{"compound": "B1 MgO", "system": "temperature: 300", "method": "r2SCAN+rVV10", "κL along c at room temperature (r2SCAN-BTE) [W/(m K)]": 62.54, "measured": "thermal conductivity 60 W/(m K) (295 K)"}
{"compound": "YScH2O2", "space_group": "P-4m2", "system": "temperature: 300", "method": "r2SCAN", "κL along c at room temperature (r2SCAN-BTE) [W/(m K)]": 9.60}
{"compound": "Mg2HgCdZn2As4", "space_group": "I41cd", "system": "temperature: 300", "method": "r2SCAN", "κL along c at room temperature (r2SCAN-BTE) [W/(m K)]": 0.41}
{"compound": "CsDySiS4", "space_group": "P212121", "system": "temperature: 300", "method": "r2SCAN+rVV10", "κL along c at room temperature (r2SCAN-BTE) [W/(m K)]": 0.99}
{"compound": "Sr2BiI", "space_group": "Fd-3m", "system": "temperature: 300", "method": "r2SCAN+rVV10", "κL along c at room temperature (r2SCAN-BTE) [W/(m K)]": 0.91}
{"compound": "BeGaNS", "space_group": "P3m1", "system": "temperature: 300, grain: 20", "method": "r2SCAN", "κL along c at room temperature (r2SCAN-BTE) [W/(m K)]": 30.67}
{"compound": "Cd2ZnBe7Te10", "space_group": "P-4m2", "system": "temperature: 300", "method": "r2SCAN+rVV10", "κL along c at room temperature (r2SCAN-BTE) [W/(m K)]": 2.98}
{"compound": "Rb4Mg3Hg3Te8", "space_group": "I222", "system": "temperature: 300", "method": "r2SCAN+rVV10", "κL along c at room temperature (r2SCAN-BTE) [W/(m K)]": 0.24}
{"compound": "TlYTe2", "space_group": "R-3m", "system": "temperature: 300", "method": "r2SCAN", "κL along c at room temperature (r2SCAN-BTE) [W/(m K)]": 0.90}
{"compound": "KNaSnSi3As6", "space_group": "C2/c", "system": "temperature: 300", "method": "r2SCAN", "κL along c at room temperature (r2SCAN-BTE) [W/(m K)]": 0.37}
{"compound": "Cs4SiTe4", "space_group": "P-43n", "system": "temperature: 300", "method": "r2SCAN+rVV10", "κL along c at room temperature (r2SCAN-BTE) [W/(m K)]": 0.38}
{"compound": "AlSbO4", "space_group": "I4_1md", "system": "temperature: 300", "method": "r2SCAN", "κL along c at room temperature (r2SCAN-BTE) [W/(m K)]": 31.66}
{"compound": "CsDySb2Te5", "space_group": "Pnma", "system": "temperature: 300", "method": "r2SCAN", "κL along c at room temperature (r2SCAN-BTE) [W/(m K)]": 0.24}
{"compound": "CdGeTeO6", "space_group": "P312", "system": "temperature: 300", "method": "r2SCAN", "κL along c at room temperature (r2SCAN-BTE) [W/(m K)]": 5.90}
{"compound": "NbRhGe", "space_group": "F-43m", "system": "temperature: 300, grain: 20", "method": "r2SCAN+rVV10", "κL along c at room temperature (r2SCAN-BTE) [W/(m K)]": 36.41}
{"compound": "ZnB3As3Se", "space_group": "R3m", "system": "temperature: 300", "method": "r2SCAN", "κL along c at room temperature (r2SCAN-BTE) [W/(m K)]": 27.85}
{"compound": "Al6Ge4O15", "space_group": "R3", "system": "temperature: 300", "method": "r2SCAN", "κL along c at room temperature (r2SCAN-BTE) [W/(m K)]": 15.61}
{"compound": "YPtSb", "space_group": "F-43m", "system": "temperature: 300", "method": "r2SCAN", "κL along c at room temperature (r2SCAN-BTE) [W/(m K)]": 4.18}
{"compound": "Fe3RuS8", "space_group": "R-3", "system": "temperature: 300", "method": "r2SCAN+rVV10", "κL along c at room temperature (r2SCAN-BTE) [W/(m K)]": 32.97}
{"compound": "Sr3TeO6", "space_group": "I41/a", "system": "temperature: 300", "method": "r2SCAN", "κL along c at room temperature (r2SCAN-BTE) [W/(m K)]": 0.66}
{"compound": "HgZnTe2", "space_group": "I-42d", "system": "temperature: 300", "method": "r2SCAN", "κL along c at room temperature (r2SCAN-BTE) [W/(m K)]": 1.14}
{"compound": "zinc-blende GaN", "system": "temperature: 300, grain: 20", "method": "r2SCAN", "κL along c at room temperature (r2SCAN-BTE) [W/(m K)]": 223.97, "measured": "GaN (P63mc): thermal conductivity 200 W/(m K) (along c)"}
{"compound": "behierite (TaBO4)", "system": "temperature: 300, grain: 1000", "method": "r2SCAN", "κL along c at room temperature (r2SCAN-BTE) [W/(m K)]": 51.95}
{"compound": "BeF2", "space_group": "Cmc2_1", "system": "temperature: 300", "method": "r2SCAN+rVV10", "κL along c at room temperature (r2SCAN-BTE) [W/(m K)]": 10.51}